Calculated properties

[GGA-PBE] trigonal SnSi5C6 (P3m1), P_Si center (site 4 of 5), 1 of 15 replaced: a-axis length = 3.167 angstrom, c-axis length = 15.66 angstrom, average distance from the impurity site to the 4 nearest atoms = 1.843 angstrom, volume change per atom = -0.691 %
[GGA-PBE] hexagonal lutetium (P6_3/mmc): a-axis length = 3.503 angstrom, c-axis length = 5.470 angstrom, theoretical density = 9.998 g/cm³, average distance from each atom to its closest neighbor = 3.401 angstrom, minimum interatomic distance = 3.401 angstrom [measured: a = 3.52, c = 5.57 Å (hcp (A3)), density 9.84 g/cm³ (α, hcp, 293 K)]
[GGA-PBEsol] Pb4S3Se (R-3m), Au substituting for Pb (next to 6 S), 25% Au: a-axis length = 4.197 angstrom, c-axis length = 38.41 angstrom, average distance from the impurity site to the 6 nearest atoms = 2.750 angstrom, volume change per atom = -8.097 %
[GGA-PBE] tetragonal Ba2ZrSnO6 (P4/mmm), substitutional vanadium on the Sn site, 1 of 4 replaced: a-axis length = 5.918 angstrom, c-axis length = 4.197 angstrom, average distance from the impurity site to the 6 nearest atoms = 2.003 angstrom, volume change per atom = -1.505 %
[GGA-PBE] tetragonal CaPd2Ge2 (I4/mmm): a-axis length = 4.352 angstrom, c-axis length = 10.19 angstrom, theoretical density = 6.848 g/cm³, average distance from each atom to its closest neighbor = 2.686 angstrom, minimum interatomic distance = 2.525 angstrom [measured: a = 4.322, c = 9.967 Å (ThCr2Si2-type tetragonal, 300 K, powder XRD)]
[GGA-PBE] GaAlP2 (P-4m2): a-axis length = 3.896 angstrom, c-axis length = 5.504 angstrom
[PBE+D3(BJ)] trigonal WVS3Se (P3m1), Br_Se center, 1 of 4 replaced: a-axis length = 3.174 angstrom, c-axis length = 12.13 angstrom, average distance from the impurity site to the 3 nearest atoms = 2.539 angstrom, volume change per atom = 0.053 %
[GGA-PBE] cubic SrMg (Pm-3m): a-axis length = 4.184 angstrom, theoretical density = 2.537 g/cm³, average distance from each atom to its closest neighbor = 3.624 angstrom, minimum interatomic distance = 3.624 angstrom
[GGA-PBEsol] CdZnTe2 (I-42d): a-axis length = 6.295 angstrom, c-axis length = 12.47 angstrom, theoretical density = 5.818 g/cm³, average distance from each atom to its closest neighbor = 2.677 angstrom, minimum interatomic distance = 2.633 angstrom
[r2SCAN meta-GGA] trigonal Mg2ZnO3 (P-3m1), Bi_Mg center (site 3 of 3), 1 of 16 replaced: a-axis length = 3.041 angstrom, c-axis length = 14.85 angstrom, average distance from the impurity site to the 6 nearest atoms = 2.303 angstrom, volume change per atom = 5.068 %
[GGA-PBE] trigonal InGaBAs3 (P3m1): a-axis length = 3.950 angstrom, c-axis length = 9.868 angstrom
[r²SCAN+D3(BJ)] C2As2Te (P-3m1), Se substituting for Te, 1 in 7: a-axis length = 3.140 angstrom, c-axis length = 9.484 angstrom, average distance from the impurity site to the 2 nearest atoms = 2.388 angstrom, volume change per atom = -0.883 %